First-principles data

T′-Nd2CuO4 in I4/mmm | r²SCAN (remark: 4f moments left out) | largest atomic moment: 0.48 μB | magnetisation: 0.00 T | lead of parallel spins over the best other order: -45 meV per magnetic atom [expt.: ordered moment 1.3 μB (for Nd, 0.4 K, neutron diffraction)]
OsNaO3 in R-3, No. 148 | r²SCAN | energy above competing phases: 26 meV/atom
SbH2AsO6 in P1 | r2SCAN+rVV10 | density: 4.79 g/cm³ | energy above competing phases: 67 meV/atom | cohesive energy: 4.02 eV/atom
CrAlLi2O4 in R-3m, No. 166 | r2SCAN+U | energy of formation: -2.72 eV per atom
BaNi4Si4 in I4/m | r²SCAN | energy of formation: -0.47 eV per atom
titanium(IV) sulfide in Ibam, No. 72 | HSE | theoretical least direct gap: 2.10 eV
In2CdYb3 in P-3m1, No. 164 | r²SCAN | net moment: 0.00 μB per atom
AgLaO2 in R-3m, No. 166 | r2SCANh | energy of formation: -2.39 eV per atom
ilmenite-type calcium tin oxide | r²SCAN | energy of formation: -2.49 eV per atom
SnCsIO6 in P312, No. 149 | r²SCAN | energy of formation: -1.15 eV per atom
OsFeV2 in Fm-3m, No. 225 | r²SCAN | theoretical band gap: 0.00 eV
Li3Mn2P3O12 in Pna21, No. 33 | r2SCAN+U | energy of formation: -2.44 eV per atom
PrPt2O4 in I41/a | GGA-PBE (remark: 4f moments left out) | net moment: 0.00 μB per atom
Sn2BiAgSe4 in C2/m, No. 12 | r2SCAN+rVV10 | volume: 25.8 Å³ per atom
FeLi4Sb2 in P-4m2, No. 115 | r²SCAN | net moment: 0.00 μB per atom
LiYSbH in P-6m2 | GGA-PBE | net moment: 0.00 μB per atom